DFT results

Formula & Symmetry & Case & Method & Remark & Result & expt. \\
\hline
intermetallic HgY & Pm-3m, no. 221 & - & DFT-PBE & - & elastic stiffness coefficient c44 35.78 GPa; VRH Poisson's ratio 0.317; polycrystalline longitudinal sound velocity 3.316 km/s; shear sound speed (polycrystalline) 1.717 km/s; elastic-constant Debye temperature TD 193.4 K & - \\
intermetallic Fe₄Co₃Ni & Im-3m, no. 229 & - & DFT-PBEsol & - & elastic stiffness coefficient c44 143.6 GPa; highest spin magnetic moment among all atomic sites 2.677 Bohr magnetons & - \\
rock-salt VN & - & - & DFT-PBEsol & doubtful: the cell's symmetry or starting geometry may have kept it from a lower structure & elastic stiffness coefficient c44 137.4 GPa & VN (cubic, Fm-3m): C44 138 GPa (epitaxial single-crystal film on MgO(001), 1.2 um thick, SAW velocity directional variation) \\
BiSbS₃ & R3m, no. 160 & - & PET-OMAD-S+D3(BJ) (machine-learned potential) & - & elastic stiffness coefficient c44 32.94 GPa; VRH Poisson's ratio 0.281 & - \\
intermetallic YHf₂Zr & P-6m2, no. 187 & - & PET-MAD-S 1.6 (machine-learned potential) & - & elastic stiffness coefficient c44 39.21 GPa; VRH Poisson's ratio 0.241; polycrystalline longitudinal sound velocity 3.787 km/s; shear sound speed (polycrystalline) 2.211 km/s; elastic-constant Debye temperature TD 250.9 K & - \\
NbAs (niobium arsenide) & I4₁md, no. 109 & - & PET-MAD-S 1.6 (machine-learned potential) & - & elastic stiffness coefficient c44 91.50 GPa & - \\
CdZnSe₂ (cadmium zinc selenide) & P-4m2, no. 115 & - & MACE-MPA-0 (machine-learned potential) & - & elastic stiffness coefficient c44 25.59 GPa & - \\
Cd6SeS2Te3 & P31m & - & SevenNet-0 (machine-learned potential) & - & elastic stiffness coefficient c44 9.11 GPa & - \\
B2 YZn & - & - & DFT-PBE & - & elastic stiffness coefficient c44 43.56 GPa; polarization-averaged intraband plasma energy 4.151 eV; ρ × λ (directional average) 10.70 10⁻¹⁶ Ω m²; VRH Poisson's ratio 0.269; polycrystalline longitudinal sound velocity 4.333 km/s; shear sound speed (polycrystalline) 2.436 km/s & C44 47.3 GPa (single crystal, single-crystal measurement) \\
Mg3Hg3Se2Te4 & P3m1 & on the lattice of Cd3Hg3Se2Te4 & PET-MAD-S 1.6 (machine-learned potential) & - & elastic stiffness coefficient c44 12.58 GPa; VRH Poisson's ratio 0.326; polycrystalline longitudinal sound velocity 3.116 km/s; shear sound speed (polycrystalline) 1.584 km/s; elastic-constant Debye temperature TD 164.4 K & - \\
intermetallic CoAg & P-6m2, no. 187 & - & PET-OMat-S (machine-learned potential) & - & elastic stiffness coefficient c44 32.19 GPa & - \\
ferroelectric LiNbO₃ & R3c, no. 161 & - & PET-OMAD-S (machine-learned potential) & - & elastic stiffness coefficient c44 61.73 GPa; VRH Poisson's ratio 0.242; polycrystalline longitudinal sound velocity 6.587 km/s; shear sound speed (polycrystalline) 3.844 km/s; elastic-constant Debye temperature TD 579.3 K & C44 60 GPa (single crystal), Poisson's ratio 0.25, longitudinal speed of sound 6570 m/s, or 6.57 km/s, transverse speed of sound 3600 m/s, or 3.6 km/s (single crystal, quasi-shear wave, about 5 deg from Z axis in Y-Z plane), Debye temperature 560 K (calorimetric, approximate; same value from elastic constants) \\
HfSSe & P3m1, no. 156 & - & MACE-MPA-0+D3(BJ) (machine-learned potential) & - & elastic stiffness coefficient c44 10.00 GPa; VRH Poisson's ratio 0.217 & - \\
K₂FCl & P4/mmm, no. 123 & - & PET-MAD-S 1.6 (machine-learned potential) & - & elastic stiffness coefficient c44 9.03 GPa; VRH Poisson's ratio 0.259; polycrystalline longitudinal sound velocity 4.451 km/s; shear sound speed (polycrystalline) 2.538 km/s; elastic-constant Debye temperature TD 283.1 K & - \\
fluorite-type PtSn₂ & Fm-3m, no. 225 & - & DFT-PBEsol & - & elastic stiffness coefficient c44 24.06 GPa & - \\
Sn₂Si₃Ge₅ & I-4m2, no. 119 & - & GFN1-xTB (tight binding) & - & elastic stiffness coefficient c44 32.97 GPa; VRH Poisson's ratio 0.319; estimated Vickers hardness (empirical correlation) 4.481 GPa; polycrystalline longitudinal sound velocity 4.939 km/s; shear sound speed (polycrystalline) 2.545 km/s; elastic-constant Debye temperature TD 290.9 K & - \\
Ba₂Ag₂PAs & P-6m2, no. 187 & - & PBE+D3 & - & elastic stiffness coefficient c44 27.69 GPa & - \\
intermetallic Mn₃Co₃In₂ & P-4m2, no. 115 & - & PET-OMat-S (machine-learned potential) & - & elastic stiffness coefficient c44 74.67 GPa & - \\
HfZrGe₂O₈ & I-4m2, no. 119 & - & MACE-MPA-0 (machine-learned potential) & - & elastic stiffness coefficient c44 76.92 GPa; VRH Poisson's ratio 0.325; polycrystalline longitudinal sound velocity 6.889 km/s; shear sound speed (polycrystalline) 3.506 km/s; elastic-constant Debye temperature TD 510.4 K & - \\
In₃GaSe₃S & P3m1, no. 156 & - & SevenNet-l3i5+D3(BJ) (machine-learned potential) & - & elastic stiffness coefficient c44 6.71 GPa & - \\
Co₃PdSi₄ (cobalt palladium silicide) & R3, no. 146 & - & PET-OMat-S (machine-learned potential) & - & elastic stiffness coefficient c44 77.28 GPa & - \\
LaSc₂S₄Br & P4/mmm, no. 123 & - & PET-MAD-S 1.6 (machine-learned potential) & - & elastic stiffness coefficient c44 7.24 GPa; VRH Poisson's ratio 0.371; polycrystalline longitudinal sound velocity 4.939 km/s; shear sound speed (polycrystalline) 2.236 km/s; elastic-constant Debye temperature TD 242.3 K & - \\
KBiRu₂O₆ (potassium bismuth ruthenium oxide) & P4/mmm, no. 123 & - & MACE-MPA-0 (machine-learned potential) & - & elastic stiffness coefficient c44 57.60 GPa; VRH Poisson's ratio 0.341; polycrystalline longitudinal sound velocity 5.737 km/s; shear sound speed (polycrystalline) 2.815 km/s; elastic-constant Debye temperature TD 404.2 K & - \\
Al8P7As & R3 & - & GFN1-xTB (tight binding) & - & elastic stiffness coefficient c44 36.37 GPa; VRH Poisson's ratio 0.269; estimated Vickers hardness (empirical correlation) 5.428 GPa; polycrystalline longitudinal sound velocity 6.532 km/s; shear sound speed (polycrystalline) 3.675 km/s; elastic-constant Debye temperature TD 450.0 K & - \\